DFT results

PBEsol run on CaZn5Te6 (P3m1) finished: calculated lowest direct bandgap = 1.124 eV
r2SCAN run on AgAlTe2 (#115) finished: calculated lowest direct bandgap = 1.056 eV; vs experimental value: AgAlTe2 (I-42d): band gap = 2.35 eV
HSE06 run on Sc2ZnO4 (#160) finished: calculated lowest direct bandgap = 4.724 eV
LDA run on CsInS2 (#119) finished: calculated lowest direct bandgap = 1.720 eV
SG4 run on ordered Ba1.5Sr0.5GeTe4 (#6) finished: calculated lowest direct bandgap = 0.377 eV
r2SCAN run on NaBa4AgC2O10 (#121), external pressure of 12 GPa finished: calculated lowest direct bandgap = 2.479 eV
LDA run on MgO, uniaxially strained by +1.6% along [110] finished: calculated lowest direct bandgap = 4.527 eV; vs experimental value: unstrained MgO (rock salt, Fm-3m): band gap = 7.83 eV
r2SCAN run on Rb2SBr4 (I4/mmm) finished: calculated lowest direct bandgap = 2.157 eV
DD-RSH-CAM run on Na2SnTeO6 (#146), uniaxially strained by +1% along [0001] finished: calculated lowest direct bandgap = 6.650 eV
HISS run on ordered MgSnS0.5Se1.5 (#25) finished: calculated lowest direct bandgap = 1.466 eV, direction-averaged hole mass mh (harmonic mean) = 0.264 m₀
PBEsol run on layered perovskite LiLaTiO4 finished: calculated lowest direct bandgap = 2.455 eV
HSE06 run on CaZnSi2N4 (#82) finished: calculated lowest direct bandgap = 4.507 eV
GW (G₀W₀@PBEsol) run on Ba2ZrGeO6 (#123) finished: calculated lowest direct bandgap = 3.810 eV
PBEsol run on ilmenite-type MnGeO3 (#148) finished: calculated lowest direct bandgap = 1.132 eV
mTASK run on α-HgS finished: calculated lowest direct bandgap = 2.468 eV; vs experimental value: band gap = 2.1 eV (cinnabar (alpha), direct)
WC run on MgCdSe2 (P-4m2) finished: calculated lowest direct bandgap = 1.400 eV